{"formula": "rock-salt calcium selenide", "sg": "Fm-3m", "case": "+1.2% axial strain in the [111] direction", "xc": "GW (G0W0@PBE)", "calculated band gap [eV]": 3.58, "lab value": "unstrained CaSe (NaCl type, Fm-3m): band gap 3.85 eV (single crystal, 2 K, indirect, X conduction band to Γ valence band)"}
{"formula": "ScHO2", "sg": "P21/m", "xc": "PBE0", "calculated smallest direct gap [eV]": 6.700}
{"formula": "silver difluoride (AgF2)", "case": "isolated sheet", "xc": "DFT-PBE", "density of states within about 0.4 eV of the Fermi level [states/eV per atom]": 0.635}
{"formula": "SrPbTi2O6", "sg": "I4mm", "xc": "optB88-vdW", "calculated smallest direct gap [eV]": 2.066}
{"formula": "SrBi2Te4", "case": "isolated sheet", "xc": "DFT-PBEsol", "mean distance to the nearest neighbour [Å]": 3.141, "height between the outermost atoms [Å]": 11.39, "lattice constant a [Å]": 4.436, "mean distance from the Sr site to its 6 nearest neighbours [Å]": 3.262}
{"formula": "ordered In0.25Ga0.75Se", "sg": "P3m1", "case": "-1.5% equibiaxial strain in (0001)", "xc": "DFT (LDA)", "hole mass (harmonic mean over directions) [m_e]": 0.185, "energy relative to the unstrained cell [meV/atom]": 3.796, "mean in-plane stress, positive in tension [GPa]": -1.700}
{"formula": "ordered Hf0.75Zr0.25O2", "sg": "P-4m2", "xc": "DFT-PBEsol", "calculated smallest direct gap [eV]": 4.349}
{"formula": "TaWO4", "sg": "Cmmm", "xc": "PET-MAD-S 1.6 (machine-learned potential)", "remark": "without LO-TO splitting", "highest zone-center phonon [cm⁻¹]": 737}
{"formula": "ordered Ti0.25Zr0.75O2", "sg": "Amm2", "case": "constrained to the HfZr3O8 lattice", "xc": "DFT-PBE", "mean distance to the nearest neighbour [Å]": 2.019, "mean distance from the Ti site to its 4 nearest neighbours [Å]": 1.973}
{"formula": "ordered ZnSe0.5Te0.5", "sg": "P3m1", "xc": "DFT-PBE", "volume [Å³ per atom]": 26.6}
{"formula": "HfSnO4", "sg": "I41/a", "case": "pressure: 4 GPa", "xc": "DFT (r2SCAN)", "volume [Å³ per atom]": 11.0}
{"formula": "Zn2PBr", "sg": "P3m1", "xc": "DFT (LDA)", "elastic constant C44 [GPa]": 7.55, "Poisson's ratio (Hill average)": 0.348, "longitudinal speed of sound in a polycrystal [km/s]": 3.872, "transverse speed of sound in a polycrystal [km/s]": 1.869, "elastic Debye temperature [K]": 222.3}
{"formula": "4H-SiC", "sg": "P63mc", "case": "+2.4% uniaxial strain along [1-100], other dimensions held", "xc": "GFN1-xTB (tight binding)", "energy relative to the unstrained cell [meV/atom]": 7.838, "uniaxial stress, positive in tension [GPa]": 9.122}
{"formula": "L12 Pd3Sn", "xc": "MACE-MPA-0 (machine-learned potential)", "volume [Å³ per atom]": 16.7, "lab value": "volume 15.71 Å³/atom (diffraction)"}
{"formula": "Mg2Cd4SeTe5", "sg": "Pmm2", "xc": "DFT-PBEsol", "remark": "doubtful", "mean electronic relative permittivity": 7.520, "long-wavelength refractive index (mean over directions)": 2.742}
{"formula": "HfTiSiGe", "sg": "Pmm2", "case": "at 4 GPa", "xc": "DFT-PBE", "longest distance from Hf to its first shell of neighbours [Å]": 3.097, "change in volume [%]": -3.502}
{"formula": "MoSSe", "sg": "P-6m2", "case": "-1.6% uniaxial strain along [1-100]", "xc": "PBE+D3(BJ)", "energy relative to the unstrained cell [meV/atom]": 3.122, "uniaxial stress, positive in tension [GPa]": -3.288}
{"formula": "Cd2HgS2Se", "sg": "Imm2", "xc": "PET-OMAD-S (machine-learned potential)", "formation energy [eV per atom]": -0.47}
{"formula": "BiSbTe3", "sg": "P2/m", "case": "+3% axial strain in the [010] direction", "xc": "PBE+D3", "remark": "doubtful: the gap is so narrow that the bands may be crossed or inverted", "calculated smallest direct gap [eV]": 0.130}
{"formula": "ordered InTe0.125S0.125Se0.75", "sg": "Cm", "xc": "DFT (LDA)", "calculated smallest direct gap [eV]": 0.214}
{"formula": "SnSiO4", "sg": "P21/c", "case": "-1% uniaxial strain along [100]", "xc": "TPSS", "calculated band gap [eV]": 2.21}
{"formula": "ordered Sn0.375Si0.625", "sg": "R3m", "xc": "DFT (r2SCAN)", "volume [Å³ per atom]": 25.3}
{"formula": "NbZr3O8", "sg": "Pmmm", "xc": "MACE-MPA-0 (machine-learned potential)", "shear modulus (Hill average) [GPa]": 89.36, "Young's modulus (Hill average) [GPa]": 238.5, "Poisson's ratio (Hill average)": 0.335, "longitudinal speed of sound in a polycrystal [km/s]": 7.669, "transverse speed of sound in a polycrystal [km/s]": 3.823, "elastic Debye temperature [K]": 570.9}
{"formula": "antifluorite magnesium silicide", "xc": "DFT-PBEsol", "volume [Å³ per atom]": 21.0, "lab value": "volume 21.22 Å³/atom (diffraction)"}
{"formula": "α-lanthanum dicarbide", "case": "-0.8% axial strain in the [001] direction", "xc": "DFT-PBE", "density of states within about 0.2 eV of the Fermi level [states/eV per atom]": 0.344, "mean Fermi velocity [10⁵ m/s]": 7.174, "energy relative to the unstrained cell [meV/atom]": 1.156, "uniaxial stress, positive in tension [GPa]": -2.823}
{"formula": "Hf3Nb3Al2C4", "sg": "P3m1", "case": "at 8 GPa", "xc": "DFT-PBE", "density of states within about 0.4 eV of the Fermi level [states/eV per atom]": 0.304}
{"formula": "CuSnO2", "sg": "P4mm", "case": "at 2 GPa", "xc": "PBE+D3(BJ)", "volume [Å³ per atom]": 14.2}
{"formula": "ordered Ba0.5Sr0.5HfO3", "sg": "P4/mmm", "xc": "PBE0@PBE", "calculated smallest direct gap [eV]": 6.240}
{"formula": "lithium bromide (LiBr)", "case": "isolated sheet, in-plane strain: +3.2%, biaxial", "xc": "HSE06@PBE", "calculated smallest direct gap [eV]": 6.356}
{"formula": "ordered In0.25Ga0.75N", "sg": "Amm2", "xc": "PBE+D3", "volume [Å³ per atom]": 12.8}
{"formula": "Ba2PdO3", "sg": "Immm", "case": "+3% equibiaxial strain in (001)", "xc": "DFT-PBEsol", "density of states within about 0.2 eV of the Fermi level [states/eV per atom]": 0.185, "energy relative to the unstrained cell [meV/atom]": 17.46, "mean in-plane stress, positive in tension [GPa]": 5.147}
{"formula": "Sr2CaTi2O7", "sg": "I4mm", "case": "+1.5% axial strain in the [001] direction", "xc": "DFT-PBE", "volume [Å³ per atom]": 13.0}